First-principles data

tetragonal cadmium chloride in P4₂/mnm, tetragonal; r2SCAN meta-GGA; mass per unit volume 3.984 g/cc; ⟨dNN⟩ 2.622 Å; unit-cell edge length a 6.229 Å; unit cell dimension c 3.938 Å; shortest interatomic distance involving Cd 2.622 Å [experiment: CdCl2 (R-3m): density = 4.047 g/cm³ (298 K, specific gravity)]
tetragonal Al₂AsP in P4̄m2, tetragonal, -1.5% [110] uniaxial strain, lateral dimensions fixed; DFT (PBE) (remark: without LO-TO splitting); highest-frequency Γ mode without LO–TO splitting 412 1/cm
trigonal Sn₂CuAu in P3̄m1, trigonal, uniaxial strain ε = -3.6% along [0001]; DFT (PBEsol); volume 20.0 Å^3/atom
trigonal Zn₃S₂Se in P3m1, trigonal, 17% unlike-species pairs, P3m1 ordering; HSEsol; calculated lowest direct band-gap energy E_dir 2.532 eV
monoclinic SnSi₂O₆ in C2, monoclinic, +0.75% biaxial strain parallel to (001); optB88-vdW; volume 13.8 Å^3/atom
trigonal Ga₃Te₂S in P3m1, trigonal, 33% unlike-species pairs, P3m1 ordering; r2SCAN meta-GGA; mass per unit volume 6.052 g/cc; ⟨dNN⟩ 2.788 Å
hexagonal Ba₃S₂Se in P6̄m2, hexagonal; SCAN; lowest q = 0 optical phonon frequency ν_opt (minus sign if imaginary) 61.89 1/cm
ScSi3 in Pm-3m; DFT-LDA; incompressibility 104 GPa
orthorhombic Hf₂PbCaO₆ in Pmm2, orthorhombic; MACE-MPA-0 (machine-learned potential); ΔHf -3.09 eV per atom
rhombohedral Al₃Ga₂As₃Sb₂ in R3m, rhombohedral; DFT (PBE) (remark: doubtful: it includes the strain energy of another functional's geometry); ΔHf -0.30 eV per atom
Ta2NbN3 in R32; revPBE; ΔHf -1.20 eV per atom
cubic FeNaRb₂F₆ in Fm3̄m, cubic; r2SCAN meta-GGA; maximum local spin moment 4.235 μ_B
tetragonal CuMgPBr in P4/mmm, tetragonal; DFT (PBE); unit-cell edge length a 3.814 Å; unit cell dimension c 5.190 Å; mass per unit volume 4.372 g/cc; ⟨dNN⟩ 2.595 Å
trigonal Zr₄S₂Se₃Te₃ in P3m1, trigonal; rVV10; incompressibility 35 GPa
tetragonal zirconium oxysulfide, -3.6% biaxial strain parallel to (110); DFT-LDA; calculated band-gap energy 0.61 eV
monoclinic Sn₅O₆ in P2₁/c, monoclinic; rev-vdW-DF2; harmonic mean of the directional hole effective masses 0.833 m_e
cubic InNi₂₂B₆ in F4̄3m, cubic; DFT (PBE); unit-cell edge length a 10.49 Å
monoclinic NiPd₃Ge₄ in Pm, monoclinic; PET-OMat-S (machine-learned potential); modulus of rigidity (Hill average) 43.20 GPa; Hill Young's modulus EH 115.9 GPa
rhombohedral Nb₆HfN₇ in R3̄m, rhombohedral; DFT (PBEsol); volume 10.6 Å^3/atom
cubic perovskite barium titanate; DFT (PBEsol); mass per unit volume 6.122 g/cc; ⟨dNN⟩ 2.157 Å; unit-cell edge length a 3.984 Å; average Ba-site bond length (12 nearest neighbors) 2.817 Å [experiment: density = 6.02 g/cm³ (cubic), a = 4.01 Å (cubic, above 120 C)]
Cu in Fm-3m; r2SCAN meta-GGA; volume 11.5 Å^3/atom [experiment: volume = 11.60 Å³/atom (diffraction)]
monoclinic WSSe in Cm, monoclinic, -1.6% biaxial strain parallel to (100); DFT-LDA; harmonic mean of the directional hole effective masses 0.828 m_e
Hf2InC MAX phase in P63/mmc, +4.5% biaxial strain in the (0001) plane; DFT (PBE); electronic density of states near the Fermi level (within about 0.2 eV) 0.263 states/eV per atom; mean biaxial stress (tension positive) 11.81 GPa
skutterudite Fe₄PrAs₁₂; DFT (PBE); unit-cell edge length a 8.359 Å [experiment: a = 8.312 Å (X-ray diffraction)]
monoclinic TiHf₂GeO₈ in P2, monoclinic; r2SCAN meta-GGA (remark: doubtful); electron effective mass 1.27 m_e
rhombohedral CaMgO₂ in R3̄m, rhombohedral, -1% biaxial strain parallel to (112̄0); DFT (PBE); volume 11.8 Å^3/atom
zinc blende indium nitride, +3% [110] uniaxial strain, lateral dimensions fixed; DFT (PBEsol); elastic strain energy 9.083 meV per atom; uniaxial normal stress (compression negative) 6.371 GPa
orthorhombic NbTaP₂ in Imm2, orthorhombic; MACE-MPA-0 (machine-learned potential) (remark: without LO-TO splitting); highest-frequency Γ mode without LO–TO splitting 309 1/cm
rhombohedral SbScSe₂Te in R3m, rhombohedral; PBE+D3(BJ); mass per unit volume 5.729 g/cc; ⟨dNN⟩ 2.791 Å; unit-cell edge length a 3.984 Å; unit cell dimension c 28.61 Å; average Sc-site bond length (6 nearest neighbors) 2.816 Å
diamond cubic silicon in Fd3̄m, cubic; CHGNet 0.3.0 (machine-learned potential); calculated Vickers hardness (empirical relation) 6.334 GPa; aggregate compressional wave velocity VP 7.412 km s⁻¹; isotropic aggregate VS 4.279 km s⁻¹; elastic Debye temperature θD 518.0 K [experiment: Knoop hardness = 1150 kgf/mm², or 11.28 GPa (diamond, 300 K), longitudinal speed of sound = 8.99 km/s (single crystal), transverse speed of sound = 5.39 km/s (single crystal), Debye temperature = 645 K (diamond, 300 K)]
tetragonal Co₃RhFe₄ in P4/mmm, tetragonal; DFT (PBEsol); electronic density of states near the Fermi level (within about 0.2 eV) 0.814 states/eV per atom; spin polarization near the Fermi level -60.97 %; modulus of rigidity (Hill average) 90.52 GPa; Hill Young's modulus EH 238.8 GPa; single-crystal elastic constant C11 369.3 GPa; single-crystal elastic constant C12 96.81 GPa
monoclinic NbTaYLaO₈ in P2, monoclinic; DFT (PBE); electron effective mass 2.25 m_e